Simulation summary

crystal  space group  case  method  cell volume per atom [A^3/atom]  experiment
SrMgAg2  Fm-3m  -  GGA-PBE  24.9  -
AlRhSe3  Pna2_1, no. 33  -  r²SCAN  19.1  -
LiVCl3  R3c  -  r²SCAN+U  19.7  -
NaRuSb  P4/nmm, no. 129  ISPIN = 1  r²SCAN  22.3  -
MnMoS4  I-4  -  GGA-PBE  26.7  -
TlBSe3  Cc  -  r²SCAN  25.2  volume 24.00 Å³/atom (diffraction)
LiAg2BiNiO5  C2/m, no. 12  -  r²SCAN+U  13.3  -
EuAu2In  Fm-3m, no. 225  -  GGA-PBE  23.2  -
KU2O6  P4bm  -  r²SCAN+U  16.9  -
Hg2GeF6  C2/m, no. 12  -  PBE0  17.8  -
CsRaI3  Cmcm  -  r²SCAN+rVV10  52.9  -
C2H5S2Cl9  P1  -  r²SCAN+D4  21.4  -
WIrPt2  Pmmn, no. 59  -  r²SCAN  15.0  -
YbCuAs  P63/mmc  no spin  r²SCAN  19.1  -
La8Ni4Ga4I3  P-6m2, no. 187  -  r²SCAN  29.9  -
Gd3InO6  C2/m, no. 12  -  r²SCAN  14.0  -